{"formula": "Pd₄Se", "sg": "#114", "case": "-2% biaxial strain in the (001) plane", "xc": "PET-OMat-S (machine-learned potential)", "remark": "without LO-TO splitting", "highest optical phonon frequency at Γ [1/cm]": 222}
{"formula": "InCu", "sg": "#194", "case": "at 20 GPa", "xc": "DFT (r2SCAN)", "lowest q = 0 optical phonon frequency ν_opt (minus sign if imaginary) [1/cm]": 143.2}
{"formula": "Sr₄PbS₅", "sg": "#139", "xc": "DFT (PBEsol)", "elastic stiffness constant C13 [GPa]": 18.44, "elastic stiffness constant C33 [GPa]": 126.2, "elastic stiffness constant C44 [GPa]": 22.61, "Poisson's ratio νH in the Hill approximation": 0.248, "polycrystalline longitudinal sound velocity [km/s]": 4.677, "shear sound speed (polycrystalline) [km/s]": 2.708}
{"formula": "TiAuAl", "sg": "#189", "case": "on the lattice of TiIrAl", "xc": "DFT (PBEsol)", "phonon-limited basal-plane resistivity at 300 K [uOhm cm]": 171.6, "c-axis electron-phonon resistivity at 300 K [uOhm cm]": 75.36, "electron-phonon coupling constant λ": 0.903, "electron mean free path (EMFP) at 300 K [nm]": 1.549}
{"formula": "Lu₂NS", "sg": "#160", "case": "on the lattice of Sc2NS", "xc": "hybrid DFT (HSE06)", "calculated band gap [eV]": 0.00}
{"formula": "Pb₄CdS₃Se₂", "sg": "#160", "xc": "MACE-MPA-0 (machine-learned potential)", "formation energy [eV atom⁻¹]": -0.54}
{"formula": "niobium hemicarbide", "sg": "#164", "xc": "AM05", "calculated band gap [eV]": 0.00, "experiment": "NbC0.5 (alloy, orthorhombic): band gap 0 eV (a metal, no gap)"}
{"formula": "W₂MnCo₃Ga₂", "sg": "#107", "xc": "MACE-MPA-0 (machine-learned potential)", "K0 [GPa]": 197}
{"formula": "TiAl3-type Pd₃In", "sg": "#139", "case": "+2% biaxial strain in the (110) plane, other dimensions held", "xc": "hybrid DFT (HSE06)", "DOS near EF (about ±0.2 eV) [states/eV per atom]": 0.283, "average electron speed at the Fermi level [10⁵ m/s]": 9.121, "strain-induced change in total energy [meV/atom]": 12.65, "average in-plane stress (σxx + σyy)/2 (tensile > 0) [GPa]": 5.948}
{"formula": "TiWGe2Si2", "sg": "F222", "xc": "hybrid DFT (HSE06)", "formation energy [eV atom⁻¹]": -0.27}
{"formula": "YPdSn", "sg": "#189", "case": "on the lattice of LaPdSn", "xc": "DFT (r2SCAN)", "DOS near EF (about ±0.2 eV) [states/eV per atom]": 0.405}
{"formula": "Fe₈SbAs₂P", "sg": "#44", "xc": "DFT (r2SCAN)", "DOS near EF (about ±0.4 eV) [states/eV per atom]": 0.549, "DOS spin polarization near EF [%]": -32.19, "maximum local spin moment [μB]": 3.036}
{"formula": "3R-molybdenum(IV) selenide", "xc": "GFN1-xTB (tight binding)", "remark": "doubtful: it relaxed to a cell whose proportions differ from the given one's by over 8%; without LO-TO splitting", "highest optical phonon frequency at Γ [1/cm]": 290, "experiment": "MoSe2 (bilayer, P63/mmc): highest zone-centre phonon 354 cm⁻¹ (few layers, 2 layers, 4 K, near-resonant Raman)"}
{"formula": "Ta₂Se", "sg": "#129", "xc": "HSE06+D3(BJ)", "volume per atom [Å³ per atom]": 17.2, "experiment": "volume 18.67 Å³/atom (diffraction)"}
{"formula": "HfSnO₄", "sg": "#15", "case": "+1.5% biaxial strain in the (100) plane, other dimensions held", "xc": "DFT (PBEsol)", "lowest q = 0 optical phonon frequency ν_opt (minus sign if imaginary) [1/cm]": 97.99, "orientationally averaged electronic relative permittivity εr,∞": 5.088, "directionally averaged long-wavelength refractive index": 2.256}
{"formula": "B2 ScAl", "sg": "Pm-3m", "xc": "DFT (PBEsol)", "a-axis length [Å]": 3.346, "density [g cm⁻³]": 3.188, "average nearest-neighbor distance [Å]": 2.898, "average nearest-neighbor distance around Sc (CN = 8) [Å]": 2.898, "experiment": "a = 3.45 Å (CsCl type, 298 K)"}